Ba2Nb2O7 [Cmcm] / HSE06 hybrid DFT / volume 14.7 Å³ per atom
Nb3Al [Cmcm] / r2SCAN meta-GGA / volume 17.4 Å³ per atom
MgIrO4 [P2/c] / HSE06 hybrid DFT / volume 10.8 Å³ per atom
Y3Si2 [P4/mbm] / r2SCAN meta-GGA / volume 23.9 Å³ per atom
CaMgAg [Pnma] / r²SCAN+rVV10 / volume 24.5 Å³ per atom
Sr3MnTi2O9 [P-3m1] / r²SCAN+U / volume 11.6 Å³ per atom
Ti32Ge4Si28O [P1], no spin / r2SCAN meta-GGA / volume 14.8 Å³ per atom
In4SnSe8 [R3m] / r²SCANh / volume 27.1 Å³ per atom
spinel ZnIn2O4 [Fd-3m] / r²SCANh / volume 12.6 Å³ per atom
Sc3GaO6 [Ia-3] / r²SCAN+rVV10 / volume 11.3 Å³ per atom
Ag3Ge5P6 [I-43m] / r2SCAN meta-GGA / volume 19.9 Å³ per atom [expt.: volume 19.64 Å³/atom (diffraction)]
MnTe8S6O29(SO3) [P1] / r2SCAN meta-GGA / volume 15.3 Å³ per atom